First-principles data

| Formula | Space group | System | expt. | Functional | Result |
|---|---|---|---|---|---|
| RbKGeF₆ | P312 | - | - | GGA-PBEsol | elastic constant C33 17.85 GPa; elastic constant C44 8.19 GPa; Poisson's ratio (Hill average) 0.318; longitudinal speed of sound in a polycrystal 3.176 km/s; transverse speed of sound in a polycrystal 1.642 km/s; elastic Debye temperature 204.8 K |
| Ca2BO3F | R-3c | - | - | r²SCAN | elastic constant C33 78.63 GPa; elastic constant C44 1.91 GPa; Poisson's ratio (Hill average) 0.435 |
| zinc germanium arsenide (ZnGeAs₂) | P-4m2 | - | ZnGeAs2 (I-42d): transverse speed of sound 2.73 km/s, Debye temperature 263 K (from elastic constants) | vdW-DF | elastic constant C33 78.99 GPa; elastic constant C44 39.15 GPa; Poisson's ratio (Hill average) 0.247; longitudinal speed of sound in a polycrystal 4.376 km/s; transverse speed of sound in a polycrystal 2.535 km/s; elastic Debye temperature 284.3 K |
| rhombohedral ScCuO₂ | - | - | - | r²SCAN | elastic constant C33 394.2 GPa; elastic constant C44 18.45 GPa; Poisson's ratio (Hill average) 0.358; longitudinal speed of sound in a polycrystal 6.820 km/s; transverse speed of sound in a polycrystal 3.209 km/s; elastic Debye temperature 459.4 K |
| Sr₃Lu₂O₅Te | P4/mmm | - | - | GGA-PBEsol | elastic constant C33 103.9 GPa; elastic constant C44 28.09 GPa; Poisson's ratio (Hill average) 0.311; longitudinal speed of sound in a polycrystal 4.417 km/s; transverse speed of sound in a polycrystal 2.312 km/s; elastic Debye temperature 291.1 K |
| HfSiTe | P4/nmm | - | - | GGA-PBEsol | elastic constant C33 36.97 GPa; elastic constant C44 47.85 GPa; Poisson's ratio (Hill average) 0.184; longitudinal speed of sound in a polycrystal 3.670 km/s; transverse speed of sound in a polycrystal 2.283 km/s; elastic Debye temperature 271.6 K |
| Na2TiWN4 | I-4 | - | - | PBEsol0+SOC | elastic constant C33 99.89 GPa; elastic constant C44 49.75 GPa; Poisson's ratio (Hill average) 0.280; longitudinal speed of sound in a polycrystal 5.183 km/s; transverse speed of sound in a polycrystal 2.867 km/s; elastic Debye temperature 390.6 K |
| NiRu₆Al | P4/mmm | in the NiCu₆Al lattice | - | GGA-PBEsol | elastic constant C33 639.7 GPa; elastic constant C44 262.3 GPa; Poisson's ratio (Hill average) 0.353; longitudinal speed of sound in a polycrystal 7.665 km/s; transverse speed of sound in a polycrystal 3.653 km/s; elastic Debye temperature 542.4 K |
| Mo₂W₅ | R-3m | in the Ta₂W₅ lattice | - | r²SCAN | elastic constant C33 418.7 GPa; elastic constant C44 150.5 GPa; Poisson's ratio (Hill average) 0.281; longitudinal speed of sound in a polycrystal 5.268 km/s; transverse speed of sound in a polycrystal 2.909 km/s; elastic Debye temperature 379.9 K |
| Hf2Co3Si | P63/mmc | - | - | r²SCAN | elastic constant C33 382.0 GPa; elastic constant C44 65.98 GPa; Poisson's ratio (Hill average) 0.288; longitudinal speed of sound in a polycrystal 5.454 km/s; transverse speed of sound in a polycrystal 2.978 km/s; elastic Debye temperature 416.7 K |
| ZrSe2 | P63mc | - | - | rVV10 | elastic constant C33 41.10 GPa; elastic constant C44 6.50 GPa; Poisson's ratio (Hill average) 0.275 |
| theta-Al2Cu | I4/mcm | - | Poisson's ratio 0.34 (4.2 K, ultrasonic pulse-echo), Debye temperature 402 K (single crystal, from elastic constants, pulse-echo-overlap elastic constants at 4.2 K) | GGA-PBEsol | elastic constant C33 194.9 GPa; elastic constant C44 28.70 GPa; Poisson's ratio (Hill average) 0.324; longitudinal speed of sound in a polycrystal 6.091 km/s; transverse speed of sound in a polycrystal 3.110 km/s; elastic Debye temperature 425.6 K |